compound; symmetry; case; functional; result; measured
MnO4V; Cmmm; -; PBEsol; "lattice constant a 6.284 Å; lattice constant b 6.350 Å; lattice constant c 2.803 Å"; -
MoReS2Te2; Imm2; Sb substituting for S (next to 2 Mo and 1 Re), 6.25% Sb; r2SCAN; "lattice constant a 7.042 Å; lattice constant b 7.363 Å; lattice constant c 10.33 Å; mean distance from the doped site to its 3 nearest neighbours 2.662 Å; change in volume per atom 0.632 %"; -
Ge3Si4; Cm; -; r2SCAN; "lattice constant a 12.96 Å; lattice constant b 3.912 Å; lattice constant c 11.72 Å; β of the conventional cell 95.75 °"; -
Al4SSeTe2; -; 2D slab; PBEsol; "lattice constant a 3.852 Å; lattice constant b 6.634 Å; mean distance to the nearest neighbour 2.458 Å; height between the outermost atoms 5.245 Å; mean distance from Al to its 4 nearest neighbours 2.540 Å"; -
yttrium oxychloride (YOCl); P4/nmm; -; LDA; "lattice constant a 3.828 Å; lattice constant c 6.484 Å; density 4.907 g/cm³; mean distance to the nearest neighbour 2.458 Å; shortest distance between two atoms 2.212 Å"; a = 3.903, c = 6.597 Å (PbFCl type)
Sn4SiGe5; Imm2; Sb substituting for Sn (site 2 of 4), 5% Sb; r2SCAN; "lattice constant a 4.263 Å; lattice constant b 4.254 Å; lattice constant c 30.20 Å; mean distance from the doped site to its 4 nearest neighbours 2.661 Å; change in volume per atom 0.451 %"; -
wurtzite gallium nitride; P6_3mc; Al_Ga, substituted fraction x = 1/24; r2SCAN; "lattice constant a 3.180 Å; lattice constant c 5.176 Å; mean distance from the doped site to its 4 nearest neighbours 1.896 Å; change in volume per atom -0.360 %"; -
Al2C4Ta3Ti3; P-3m1; -; PBEsol; "lattice constant a 3.077 Å; lattice constant c 18.62 Å"; -
Ni2In3; P-3m1; -; PBEsol; "lattice constant a 4.357 Å; lattice constant c 5.273 Å"; a = 4.39 Å (experimental value quoted from a crystallographic compilation)
magnesium oxide (MgO); R-3m; N_O, -2.4% biaxial strain in the (111) plane, 1/16 doping; PBE; "lattice constant a 2.931 Å; lattice constant c 7.472 Å; mean distance from the doped site to its 6 nearest neighbours 2.117 Å; change in volume per atom 0.770 %"; -
rock-salt PbSe; Fm-3m; I substituting for Se, 12.5% I; rev-vdW-DF2; "lattice constant a 6.246 Å; mean distance from the doped site to its 6 nearest neighbours 3.260 Å; change in volume per atom 3.791 %"; -
4H-silicon carbide; P6_3mc; N_C (site 2 of 2), -1% biaxial strain in the (0001) plane, 1/16 doping; PBE; "lattice constant a 3.063 Å; lattice constant c 10.13 Å; mean distance from the doped site to its 4 nearest neighbours 1.921 Å; change in volume per atom -0.192 %"; -